We ran LDA on the (100) surface of ZrTiSi2 (space group Pmn21) (7.5 Å film) and found that its density of electronic states g(E) within roughly 0.2 eV on either side of the Fermi level is 0.610 states/eV per atom.

When a neutral Si vacancy defect (VSi) (next to 2 Mo, 5 Si and 3 W) in monoclinic W2MoSi6 (space group C2/m) (simulation box of 27 atoms) is calculated with PBEsol, the density of electronic states g(E) within roughly 0.4 eV on either side of the Fermi level is 0.350 states/eV per atom.

We ran PBE on the (11-20) surface plane of NiAs-type CrTe (d_slab = 8.1 Å) and found that its work function Φ is 4.23 eV.

When tetragonal RuFe2Ni (space group P4/mmm) is calculated with PBE (remark: doubtful: the average over energy may be far from the value at the Fermi level itself, and can even change the other way), the density of electronic states g(E) within roughly 0.4 eV on either side of the Fermi level is 1.313 states/eV per atom and the spin polarization around the Fermi energy is -8.94 %.

As measured, undoped B6P (R-3m) has a band gap of 3.35 eV. When a neutral B vacancy defect (VB) (next to 6 B) in rhombohedral B6P (space group R-3m) (simulation box of 28 atoms) is calculated with PBE+D3(BJ), the calculated widest gap in the density of states around EF is 0.760 eV and the calculated electronic gap between occupied and empty levels is 0.000 eV.

We ran LDA on hexagonal TaSi2 and found that its density of electronic states g(E) within roughly 0.2 eV on either side of the Fermi level is 0.368 states/eV per atom.

We ran PET-OMat-S (machine-learned potential) on the (100) surface plane of orthorhombic CoAgIr (space group Imm2) (d_slab = 5.4 Å) and found that its E_surf is 1.79 J/m².

When monoclinic ordered Si0.75Ge0.25O2 (space group C2) is calculated with PBE+D3 (remark: doubtful: it includes the strain energy of another functional's geometry), the enthalpy of formation is -2.55 eV/atom.

We ran LDA on As substituting for Ge (next to 4 Ge) in Ge5Si3 (space group Pmm2) (1 in 20) (remark: doubtful: it includes the strain energy of another functional's geometry) and found that its substitution energy is 0.68 eV.

We ran PBEsol on a neutral Si vacancy defect (VSi) (site 3 of 7) in monoclinic ordered TaWGe0.5Si3.5 (space group Cm) (simulation box of 36 atoms) and found that its density of electronic states g(E) within roughly 0.4 eV on either side of the Fermi level is 0.315 states/eV per atom.

When monoclinic Bi3SbTe6 (space group Cm) is calculated with r²SCAN+D3(BJ), the calculated widest gap in the density of states around EF is 0.579 eV and the calculated electronic gap between occupied and empty levels is 0.579 eV.

We ran GFN1-xTB (tight binding) on Ga3AlAsP2Sb (space group Cm) and found that its ΔH_mix relative to Ga3AlAs3Sb (R3m) and Ga3AlP3Sb (R3m) is -15.73 meV atom⁻¹.

When the (100) surface plane of tetragonal WGeSi (space group I4mm) (d_slab = 8.1 Å) is calculated with PBE, the density of electronic states g(E) within roughly 0.2 eV on either side of the Fermi level is 0.548 states/eV per atom.

We ran PBEsol on the (100) surface plane of rutile CrO2 (d_slab = 8.8 Å) and found that its work function Φ is 5.98 eV.

We ran PBE on neutral Mg on the Mn site (MgMn) in orthorhombic MgMnF4 (space group Cmmm) (simulation box of 24 atoms) and found that its net μ_spin per cell is 15 μB and its maximum site-projected spin moment is 4.585 μB.

Experiment gives bulk Mo2Re (phase not stated) a band gap of 0 eV (a metal, no gap). We ran vdW-DF-cx on the (100) surface of Mo2Re (space group Fmmm) (4.7 Å film) and found that its calculated energy band gap is 0.00 eV.

We ran r2SCAN on TaNbC (space group P3m1) and found that its density of electronic states g(E) within roughly 0.2 eV on either side of the Fermi level is 0.255 states/eV per atom.

When a neutral Se vacancy defect (VSe) in a sheet of GaSe (simulation box of 36 atoms) is calculated with HSE06 (remark: doubtful), the electron affinity is 4.40 eV.

We ran LDA on the (010) surface plane of orthorhombic YScInN3 (space group Imm2) (d_slab = 7.0 Å) (remark: doubtful: it includes the strain energy of another functional's geometry) and found that its E_surf is 1.22 J/m².

When the (11-20) surface plane of trigonal GeSiC (space group P3m1) (d_slab = 9.9 Å) is calculated with LDA (remark: doubtful: it includes the strain energy of another functional's geometry), the E_surf is 1.15 J/m².

We ran PBEsol on the (11-20) surface plane of trigonal MgSiN2 (space group P3m1) (d_slab = 7.7 Å) and found that its ionisation energy is 4.80 eV.

We ran PBEsol on the (110) surface plane of orthorhombic CsLi2Cl3 (space group Cmcm) (d_slab = 14.6 Å) and found that its ionisation energy is 6.96 eV.

We ran PBE on trigonal ordered Sn0.5Ge0.5 (space group P-3m1) and found that its density of electronic states g(E) within roughly 0.2 eV on either side of the Fermi level is 0.231 states/eV per atom.

When a Sn-on-Ta substitution (SnTa) (site 1 of 3) in rhombohedral Ta3NbC3 (space group R3m) (16.7% Sn doping) is calculated with r2SCAN (remark: doubtful: the average over energy may be far from the value at the Fermi level itself, and can even change the other way), the density of electronic states g(E) within roughly 0.4 eV on either side of the Fermi level is 0.338 states/eV per atom.